DFT-r2SCAN run on TiMoN2 (P63/mmc, hexagonal), (10-11)-oriented surface finished: vacuum work function = 2.90 eV
DFT-r2SCAN run on YScZrO5 (P-1, triclinic) finished: ρ = 5.03 g/cc
r2SCAN+rVV10 run on ZrV2S5 (P-1, triclinic) finished: ρ = 3.82 g/cc, energy relative to competing phases = 75 meV/atom, cohesive energy of the solid = 5.29 eV per atom, DOS(EF) = 0.17 per eV per atom
r2SCAN+DMFT at 600 K with a fixed double counting, paramagnetic run on Ti3Mo (Fm-3m, cubic), double counting: fixed, bands: r2scan, kelvin: 600 finished: PM-state E_gap (DMFT) = 0.0 eV, correlation-induced mass enhancement calculated with DMFT = 1.19, largest screened local moment along one axis from paramagnetic DMFT = 0.34 Bohr magnetons, maximum instantaneous local moment along a single axis (DMFT) = 1.74 Bohr magnetons
DFT-r2SCAN run on Co4Sn5 (Cmcm) (remark: the magnetic order is undecided) finished: largest site-resolved magnetic moment = 1.43 Bohr magnetons, spontaneous magnetization = 0.00 T, magnitude of the spin polarisation P at the Fermi energy = 0.00 %, energy advantage of parallel spin alignment over the best alternative arrangement = -19 meV per magnetic atom
DFT-HSE06 run on InAlS2 (P3m1, trigonal) finished: calculated smallest valence-to-conduction band separation at the same k-point = 2.17 eV
r2SCAN+rVV10 run on AlTiS3 (R3m, rhombohedral) finished: ρ = 3.13 g/cc, energy relative to competing phases = 28 meV/atom, cohesive energy of the solid = 5.01 eV per atom, DOS(EF) = 0.28 per eV per atom
DFT-r2SCAN run on Sr2Ge2Si (C2/c, monoclinic) finished: mean atomic volume = 27.7 Å³ per atom
DFT-r2SCAN run on antiperovskite Ca3SnO (Pm-3m, cubic) finished: mean atomic volume = 22.4 Å³ per atom; vs experiment: volume 22.59 Å³/atom (diffraction)
DD-r2SCANH run on aluminum phosphate (P-43m, cubic) finished: calculated energy band gap = 9.09 eV; vs experiment: AlPO4 (phase not stated): optical gap 8.1 eV
DFT-r2SCAN run on Mg3CoFeS5 (P1, triclinic) finished: shear modulus G = 23 GPa, Young's modulus (Y) = 61 GPa
r2SCAN+rVV10 run on AlO(NO3) (P-1, triclinic) finished: magnetic moment = 0.00 μB/atom
DFT-r2SCAN run on Cs4AgI3 (Im-3m) finished: formation energy = -1.30 eV per atom
DFT-r2SCAN run on KNaRu2O6 (P4/mmm) finished: shear modulus G = 104 GPa, Young's modulus (Y) = 265 GPa
r2SCAN+rVV10 run on SiCO4 (C2, monoclinic) finished: formation energy = -2.19 eV per atom
DFT-HSE06 run on CsCoO2 (I-42d, tetragonal) finished: calculated smallest valence-to-conduction band separation at the same k-point = 2.91 eV, ρ = 5.21 g/cc